Task: estimate the PET-OMat-S (machine-learned potential) result for IrPt4 (space group I4/m).
Answer: volume 15.4 Å³/atom

Task: estimate the MACE-MPA-0 (machine-learned potential) result for K2NaAuO (space group P4/mmm).
Answer: formation energy -0.84 eV/atom

Task: estimate the r2SCAN+D3(BJ) result for Ag6TaNbS8 (space group P-4m2).
Answer: volume 27.0 Å³/atom

Q: What does HSE06 give for YNi2Si2 (space group I4/mmm) ((110) biaxial strain, ε = +2%)?
A: The theoretical band gap is 0.00 eV.

Task: estimate the r2SCAN+rVV10 result for Ti2Rh2CoNi3 (space group Fmmm).
Answer: density of states within about 0.4 eV of the Fermi level 0.557 states/eV per atom, spin polarisation near the Fermi level -47.82 %, largest spin moment on one atom 1.566 μB and energy of mixing from TiRhCo2 and TiRhNi2 in the P4/mmm structure -23.89 meV/atom

Task: estimate the rVV10 result for Al2Te2BrI (space group P1).
Answer: volume 35.8 Å³/atom

Task: estimate the GAM result for CaMgGe (space group P6_3/mmc) (keeping the CaZnGe lattice) (remark: doubtful: it relaxed to a cell whose proportions differ from the given one's by over 8%).
Answer: density of states within about 0.2 eV of the Fermi level 0.195 states/eV per atom

Task: estimate the LDA result for c-boron nitride ((111) biaxial strain, ε = -1%).
Answer: theoretical smallest direct gap 8.711 eV
When BN (hexagonal (h-BN), P63/mmc) is measured, the smallest direct gap is 6.4 eV (film, 300 K, photocurrent spectroscopy).